Calculated properties

HfGeN2O (space group I4mm)
functional: HSE06
volume: 15 Å³/atom

4H-ZnS (space group P63mc, no. 186), biaxial ε∥ = +1%, (11-20) plane
functional: HSE06
volume: 20 Å³/atom
expt.: unstrained ZnS (4-layer polytype, P63mc): volume = 19.81 Å³/atom (diffraction)

Zn5Al2 (space group I4/mmm, no. 139), at p = 2.5 GPa
functional: HSE06
volume: 16 Å³/atom

K2TaAlO6 (space group Fm-3m, no. 225), uniaxial strain ∥ [001]: -4.5%
functional: PET-OMat-S (machine-learned potential)
volume: 12 Å³/atom

Na3Mn2AsO6 (space group C2/m, no. 12)
functional: r²SCAN
volume: 11 Å³/atom

Hf2PdSb3 (space group P-4m2, no. 115)
functional: LDA
volume: 21 Å³/atom

CdIn2GeP4 (space group I-42m, no. 121)
functional: PBEsol
volume: 24 Å³/atom

In3Al4P4Bi3 (space group R3m, no. 160)
functional: PBEsol
volume: 26 Å³/atom

ScPt5Sb (space group P4/mmm, no. 123)
functional: OFR2
volume: 17 Å³/atom

WTiMo2S8 (space group Imm2, no. 44), uniaxial strain ∥ [001]: +0.8%
functional: r2SCAN+D3(BJ)
volume: 18 Å³/atom

TiS (space group P63/mmc, no. 194)
functional: LDA
volume: 14 Å³/atom
expt.: volume = 15.18 Å³/atom (diffraction)

W2MoSe6 (space group P-6m2, no. 187), biaxial ε∥ = -1.5%, (0001) plane
functional: r2SCAN+D3(BJ)
volume: 21 Å³/atom

PtPd2Tl (space group P4/mmm, no. 123), biaxial ε∥ = +1.6%, (001) plane
functional: PET-OMAD-S (machine-learned potential)
volume: 16 Å³/atom

Ba2LaNbO6 (space group C2/m, no. 12)
functional: HSE06
volume: 16 Å³/atom
expt.: volume = 15.61 Å³/atom (300 K, diffraction)

Cl (space group P21/c, no. 14)
functional: SevenNet-l3i5+D3(BJ) (machine-learned potential)
remark: doubtful: it relaxed to a cell whose proportions differ from the given one's by over 8%
volume: 28 Å³/atom
expt.: Cl (Cmce): volume = 29.05 Å³/atom (diffraction)

GeBi2Se2Te2 (space group R-3m, no. 166)
functional: LDA
volume: 27 Å³/atom